First-principles data

HSEsol predicts that a neutral cadmium antisite on the sulfur site in ZnCdSSe (P3m1, no. 156) (supercell of 36 atoms) (remark: doubtful: the step to a band edge, which was taken from another method's bands, may not hold here) has a calculated widest gap in the density of states around E$_F$ of 1.560 eV. As measured, Cd0.5Zn0.5S0.5Se0.5 (wurtzite, P63mc) has a band gap of 2.43 eV (film, 300 K, optical transmission).
PBE+D3(BJ) predicts that Sn3ZnO4 (Pmm2) (remark: without LO-TO splitting) has a top zone-centre optical mode of 537 cm⁻¹.
CHGNet 0.3.0 (machine-learned potential) gives L10 NiPt (P4/mmm) an average volume per atom of 13.3 Å^3/atom.
DFT (PBE) gives antimony on the tin site in SnSi$_4$C$_5$ (P3m1, no. 156) (substitution level 1/7) a length of lattice vector a of 3.193 angstrom, a c-axis lattice parameter of 13.12 angstrom, an average distance from the impurity site to the 4 nearest atoms of 2.077 angstrom and a lattice volume change on a per-atom basis of -0.163 %.
PBE+D3(BJ) gives the (11$\bar{2}$0) CuPt-ordered GaInSb$_2$ surface (R3m, no. 160) (11.4 Å slab) (remark: doubtful: it includes the strain energy of another functional's geometry) an E$_{surf}$ of 0.56 J/m2.
PW91 predicts that the (010) AgAu$_3$ surface (C2/m, no. 12) (7.2 Å slab) has a work function of 4.51 eV.
DFT-LDA predicts that a neutral vacancy on the copper sublattice in sulvanite-type copper tantalum selenide (P$\bar{4}$3m, no. 215) (32-atom simulation cell, with respect to the elemental phases) (remark: doubtful: it includes the strain energy of another functional's geometry) has a formation energy E$_f$ of 1.16 eV.
PET-OMat-S (machine-learned potential) predicts that antifluorite magnesium silicide has an average volume per atom of 21.5 Å^3/atom. In the lab, it shows a volume of 21.34 Å³/atom (diffraction).